Task: estimate the PBE+U result for monoclinic Ca2Co2CuO5 [No. 5].
Answer: maximum atom-resolved spin moment 2.680 μ_B

Task: estimate the PBE+U result for tetragonal Ba2HfMnO6 [No. 123].
Answer: maximum atom-resolved spin moment 3.560 μ_B

Task: estimate the PBE+U result for trigonal Ba3MnO9Os2 [No. 156].
Answer: maximum atom-resolved spin moment 4.560 μ_B

Task: estimate the PBE+U result for orthorhombic Ca2MnNiO5 [No. 46].
Answer: maximum atom-resolved spin moment 3.140 μ_B

Q: What does PBE+D3(BJ) give for trigonal S4SnV [No. 156] (-1.5% (0001) biaxial strain)?
A: The maximum atom-resolved spin moment is 1.057 μ_B, the strain energy is 5.038 meV atom⁻¹ and the mean in-plane stress (negative in compression) is -2.639 GPa.

Task: estimate the DFT (r2SCAN) result for rutile iron difluoride (remark: not the ground state).
Answer: maximum atom-resolved spin moment 3.629 μ_B
When it is measured, the ordered moment is 4.05 μB (rutile, powder, for Fe, neutron diffraction).

Q: What does DFT (r2SCAN) give for cubic AgCoCuSn [No. 216] (at 5 GPa) (remark: doubtful)?
A: The maximum atom-resolved spin moment is 1.573 μ_B.

Q: What does DFT (r2SCAN) give for tetragonal Ni3O8Sr2Y [No. 123]?
A: The maximum atom-resolved spin moment is 1.200 μ_B.